IrNi5 [No. 189], (0001)-plane biaxial strain: +1.5% by MACE-MPA-0 (machine-learned potential) -> volume per atom 12 A^3/atom
ZrV2N [No. 129] by r2SCAN -> volume per atom 13 A^3/atom
CaIrPb2 [No. 63], (001)-plane biaxial strain: +1% by PET-OMAD-S (machine-learned potential) -> volume per atom 24 A^3/atom
Sc2OsNi [No. 123] by BEEF-vdW -> volume per atom 16 A^3/atom
NbTiMoS6 [No. 156], (0001)-plane biaxial strain: -2% by GFN1-xTB (tight binding) (remark: doubtful: it relaxed to a cell whose proportions differ from the given one's by over 8%) -> volume per atom 16 A^3/atom
Cu3VSe4 [No. 215], initially P-43m by r2SCAN -> volume per atom 22 A^3/atom
RbLi2InF6 [No. 148] by r2SCAN -> volume per atom 16 A^3/atom
Mn6NiBi2 [No. 189], (10-10)-plane biaxial strain: -3% by r2SCAN -> volume per atom 18 A^3/atom
Zr4C2SbS [P-6m2] by PBEsol -> volume per atom 16 A^3/atom
Rb3RhH6 [Fm-3m] by mBEEF -> volume per atom 17 A^3/atom
Ca5PdAg4 [No. 123] by LDA -> volume per atom 22 A^3/atom
Y4CSn2 [I4/mmm] by SevenNet-l3i5 (machine-learned potential) -> volume per atom 26 A^3/atom
NpPd3 [No. 194] by PBEsol -> volume per atom 17 A^3/atom; vs experimental value: NpPd3 (Pm-3m): volume = 16.84 Å³/atom (diffraction)
TaMoCN [No. 166] by PBEsol -> volume per atom 11 A^3/atom
In2Ga2STe3 [No. 156] by rev-vdW-DF2 -> volume per atom 31 A^3/atom
Ge4Si5C3 [Pm] by HSE06 -> volume per atom 16 A^3/atom